Computed values

We ran DFT-LDA on Ag7Sn (Fm-3m) (remark: without LO-TO splitting) and found that its highest phonon wavenumber at q = 0 (without LO–TO splitting) is 179 cm^-1.
We ran DFT (r2SCAN) on Pd10CoNi (I4/mmm) and found that its total magnetic moment per atom is 0.56 μB per atom.
We ran DFT-LDA on As2Al2N3P (Pmm2) and found that its N(E) within ~0.2 eV of EF is 0.044 states/eV per atom.
When ordered PdTeI0.5Br1.5 (Pm) is calculated with r²SCAN+D3(BJ), the highest Γ-point phonon frequency of the simulation cell is 218.8 cm^-1.
We ran r²SCAN+SOC on CaLaPdZn2 (Imm2) and found that its formation enthalpy is -0.50 eV atom⁻¹.
When LiAgGa2Te4 (I-42m) is calculated with DFT (r2SCAN) (remark: doubtful), the average electron effective mass is 0.13 m₀.
As measured, BaCrF6 (R-3m) at ambient pressure has a volume of 13.83 Å³/atom (diffraction). We ran SOGGA11 on BaCrF6 (R-3m) (at 4 GPa) and found that its V/N is 16.1 Å^3/atom.
When Co3Si (P63/mmc) (-2.4% uniaxial strain along [0001]) is calculated with hybrid DFT (HSE06), the V/N is 9.9 Å^3/atom.
We ran DFT (r2SCAN) on AuRh3 (P-6m2) (on the lattice of IrRh3) and found that its mean nearest-neighbour (NN) spacing is 2.624 Å and its mean bond length between the Au site and its 12 nearest neighbours is 2.744 Å.
When unstrained ZnIn2Se4 (I-4) is measured, the volume is 26.60 Å³/atom (diffraction). When ZnIn2Se4 (P-42m) (-2% biaxial strain in the (001) plane) is calculated with PET-OMat-S (machine-learned potential), the V/N is 27.9 Å^3/atom.
When Rb2GaScO4 (P2/m) is calculated with DFT (PBEsol) (remark: doubtful), the hole effective mass (harmonic mean over directions) is 1.179 m₀.
We ran DFT (r2SCAN) on M-YTaO4 (C2/c) (+2% uniaxial strain along [100]) and found that its E_strain is 2.674 meV/atom and its uniaxial stress (tension positive) is 3.307 GPa.
We ran DFT (PBEsol) on Pb2Ge3C (Cm) (at 6 GPa) and found that its V/N is 21.9 Å^3/atom.
We ran DFT (PBEsol) on ScInO (R-3m) and found that its c-axis resistivity–mean free path product is 39.70 10⁻¹⁶ Ω m².
When Sn3Ge (Fm-3m) is calculated with vdW-DF-cx (remark: doubtful: the k-mesh, or the interpolation on it, may be too coarse), the N(E) within ~0.2 eV of EF is 0.542 states/eV per atom and the Fermi-surface average of vF is 11.97 10⁵ m/s.
We ran DFT-LDA on LaSbO4 (Cmmm) and found that its isotropic aggregate VS is 3.002 km/s and its elastic Debye temperature θD is 412.8 K.
We ran EAM (force field) on Ag2Au (I4/mmm) (+2% biaxial strain in the (001) plane) and found that its V/N is 17.0 Å^3/atom.
We ran hybrid DFT (HSE06) on ordered Cs1.5Rb0.5Te (P-4m2) (-1.5% biaxial strain in the (001) plane) (remark: without LO-TO splitting) and found that its highest phonon wavenumber at q = 0 (without LO–TO splitting) is 80 cm^-1.
When AgTi4 (I4/mmm) (+1.5% shear strain between [100] and [001]) is calculated with DFT (PBEsol) (remark: without LO-TO splitting), the highest phonon wavenumber at q = 0 (without LO–TO splitting) is 260 cm^-1.
Experimentally, AlAsO4 (low-quartz type, P3121) has a bulk modulus of 36 GPa (single crystal, single-crystal X-ray diffraction in diamond-anvil cell). We ran MACE-MPA-0 (machine-learned potential) on AlAsO4 (I-4) and found that its bulk elastic modulus is 22 GPa.
When Pt5SiAs (P4/mmm) is calculated with DFT (r2SCAN) (remark: doubtful: the cell is unstable against strain in DFT), the C11 is 194.1 GPa, the C12 is 279.4 GPa, the C13 is 177.2 GPa, the C33 is 261.4 GPa and the C44 is 13.43 GPa.
In the lab, CdSnO3 (Pnma) shows a band gap of 3.0 eV (powder). When CdSnO3 (R3c) is calculated with hybrid DFT (HSE06), the theoretical smallest valence-to-conduction band gap at the same k-point is 2.469 eV and the hole effective mass (harmonic mean over directions) is 2.198 m₀.
As measured, SrZnO2 (Pnma) has a volume of 13.90 Å³/atom (diffraction). When SrZnO2 (P3121) is calculated with MACE-MPA-0 (machine-learned potential), the V/N is 15.8 Å^3/atom.
When ScAgGaSn (Pmmm) is calculated with DFT (PBEsol), the resistivity ρ at 300 K is 14.5 μΩ-cm.
We ran hybrid DFT (HSE06) on LiAgGa2S4 (I-42m) and found that its theoretical band gap is 2.63 eV.
We ran evGW0@PBEsol on Cs2SrZn2Se3S (Cm) and found that its theoretical band gap is 3.17 eV.
When PdSe2Br6 (P-1) (at 1 GPa) is calculated with rVV10, the minimum optical phonon frequency ω_min at the Γ point (imaginary modes negative) is 42.43 cm^-1.
When MgAsSe2Br (C2/m) is calculated with PET-OMat-S (machine-learned potential) (remark: without LO-TO splitting), the highest phonon wavenumber at q = 0 (without LO–TO splitting) is 281 cm^-1.
We ran MACE-MPA-0 (machine-learned potential) on ordered Zn0.8Hg0.2O (I4/m) and found that its bulk elastic modulus is 137 GPa.
We ran r²SCAN+SOC on Y3LuCo4 (Cm) (at 5 GPa) and found that its V/N is 18.5 Å^3/atom.
When LiYSe2 (R-3m) is calculated with hybrid DFT (HSE06), the theoretical band gap is 2.28 eV.
When Zr3C2 (P-3m1) is calculated with hybrid DFT (HSE06), the V/N is 15.6 Å^3/atom.